According to GGA-PBEsol, hexagonal ErSi₂ (-1% uniaxial strain parallel to [0001]) (remark: doubtful) has an average DOS within approximately ±0.2 eV of the Fermi level of 2.123 states/eV per atom, a mean Fermi velocity ⟨vF⟩ of 1.018 10⁵ m/s and an energy difference ΔE with respect to the unstrained lattice of 0.023 meV per atom.

According to GGA-PBEsol, Pb₂ZrNbO₆ [R3m, no. 160] has an average DOS within approximately ±0.2 eV of the Fermi level of 0.374 states/eV per atom and a total energy with respect to the P4/mmm structure of -11.73 meV per atom.

At the rSCAN level, a 2D form of YCl (-1.2% equibiaxial in-plane strain) shows an average DOS within approximately ±0.2 eV of the Fermi level of 1.688 states/eV per atom, an energy difference ΔE with respect to the unstrained lattice of 2.165 meV per atom and a mean in-plane stress (σxx + σyy)/2 (negative in compression) of -0.877 N/m.

At the GGA-PBE level, B1 InAs shows an average DOS within approximately ±0.2 eV of the Fermi level of 0.607 states/eV per atom, a mean Fermi velocity ⟨vF⟩ of 8.019 10⁵ m/s, a VRH shear modulus G of 25.11 GPa, an aggregate Young's modulus Y (VRH) of 66.34 GPa, a C11 of 128.1 GPa and a C12 of 28.61 GPa. As measured, InAs (F-43m) has a shear modulus of 28 GPa and a Young's modulus of 74 GPa.

At the GGA-PBEsol level, Ni₆BSi₂ [P6̄2m, no. 189] shows an average DOS within approximately ±0.2 eV of the Fermi level of 0.441 states/eV per atom.

At the GGA-PBEsol level, GeSi₂C₂ [R3m, no. 160] (-0.8% (0001) biaxial strain) shows an average DOS within approximately ±0.2 eV of the Fermi level of 0.134 states/eV per atom, an energy difference ΔE with respect to the unstrained lattice of 2.007 meV per atom and an average of the two in-plane principal stresses (tension taken as positive) of -3.222 GPa.

According to GGA-PBE, VW₂Ge₃Si₃ [Cm, no. 8] ((001) plane strained biaxially by -4.5%, remaining dimensions unchanged) has an average DOS within approximately ±0.2 eV of the Fermi level of 0.297 states/eV per atom.

At the GGA-PBEsol level, B1 GaSb shows an average DOS within approximately ±0.2 eV of the Fermi level of 0.554 states/eV per atom, a mean Fermi velocity ⟨vF⟩ of 11.68 10⁵ m/s and a total energy with respect to the P4/mmm structure of -85.60 meV per atom.

According to GGA-PBEsol, Co [Fm-3m] has an average DOS within approximately ±0.2 eV of the Fermi level of 1.143 states/eV per atom, a mean Fermi velocity ⟨vF⟩ of 3.786 10⁵ m/s, an electron spin polarization in an energy window around EF of -73.19 % and a highest spin moment of any atom of 1.692 μB. When Co (cubic close-packed (fcc), nanocrystalline, Fm-3m) is measured, the ordered moment is 1.8 μB (film, 21.6 nm, for Co, 300 K, SQUID magnetometry).

At the GGA-PBE level, W₂CoB₂ [Immm, no. 71] shows an average DOS within approximately ±0.2 eV of the Fermi level of 0.478 states/eV per atom.

According to GFN1-xTB (tight binding), Si₂CGe [P3m1, no. 156] (+1.6% uniaxial strain parallel to [112̄0]) has an average DOS within approximately ±0.2 eV of the Fermi level of 0.060 states/eV per atom, an energy difference ΔE with respect to the unstrained lattice of 1.937 meV per atom and a longitudinal stress in uniaxial tension (+) or compression (−) of 2.410 GPa.

At the LDA level, Mg₂Mn₂SSeTe₂ [P4mm, no. 99] (remark: not the ground state) shows an average DOS within approximately ±0.2 eV of the Fermi level of 0.166 states/eV per atom, an electron spin polarization in an energy window around EF of -3.45 % and a highest spin moment of any atom of 4.787 μB.

According to GGA-PBE, Fe₇Co [Im3̄m, no. 229] has an average DOS within approximately ±0.2 eV of the Fermi level of 0.739 states/eV per atom, an electron spin polarization in an energy window around EF of 30.25 % and a highest spin moment of any atom of 2.477 μB.

According to TPSS, W3Mo5 [Cmm2] has an average DOS within approximately ±0.2 eV of the Fermi level of 0.577 states/eV per atom.

At the rev-vdW-DF2 level, NbWSe₂Te₂ [P3m1, no. 156] (+3% (0001) biaxial strain) shows an average DOS within approximately ±0.2 eV of the Fermi level of 0.576 states/eV per atom, an energy difference ΔE with respect to the unstrained lattice of 19.46 meV per atom and an average of the two in-plane principal stresses (tension taken as positive) of 4.377 GPa.

According to SCAN, LuIn3 [Pm-3m] has an average DOS within approximately ±0.2 eV of the Fermi level of 0.399 states/eV per atom.

At the LAK level, Sn2Si3CGe4 [R3m] shows an average DOS within approximately ±0.2 eV of the Fermi level of 0.059 states/eV per atom.

According to rev-vdW-DF2, CrVSe₂Te₂ [P6̄m2, no. 187] has an average DOS within approximately ±0.2 eV of the Fermi level of 0.530 states/eV per atom, an electron spin polarization in an energy window around EF of -10.18 % and a highest spin moment of any atom of 0.786 μB.

According to PBE+D3(BJ), NbReS2Se2 [P-6m2] (+3% biaxial strain in the (0001) plane) has an average DOS within approximately ±0.2 eV of the Fermi level of 0.710 states/eV per atom, an energy difference ΔE with respect to the unstrained lattice of 23.14 meV per atom and an average of the two in-plane principal stresses (tension taken as positive) of 6.280 GPa.

According to revTPSS, Li₄Ag₂ZnSn [R3m, no. 160] has an average DOS within approximately ±0.2 eV of the Fermi level of 0.270 states/eV per atom.

At the GGA-PBE level, ScIn₃B₃ [R3m, no. 160] (+4.5% (0001) biaxial strain) shows an average DOS within approximately ±0.2 eV of the Fermi level of 0.381 states/eV per atom.

According to r²SCAN, AuAg₄ [Ccce, no. 68] has an average DOS within approximately ±0.2 eV of the Fermi level of 0.241 states/eV per atom.

According to GGA-PBEsol, orthorhombic PtSi [Pnma] (+1.5% uniaxial strain along [100], other dimensions held) has an average DOS within approximately ±0.2 eV of the Fermi level of 0.239 states/eV per atom, an energy difference ΔE with respect to the unstrained lattice of 3.051 meV per atom and a longitudinal stress in uniaxial tension (+) or compression (−) of 4.227 GPa.

At the r2SCAN+rVV10 level, Sr₂TiFeO₆ [P4/mmm, no. 123] shows an average DOS within approximately ±0.2 eV of the Fermi level of 0.136 states/eV per atom, an electron spin polarization in an energy window around EF of 68.57 % and a highest spin moment of any atom of 3.379 μB.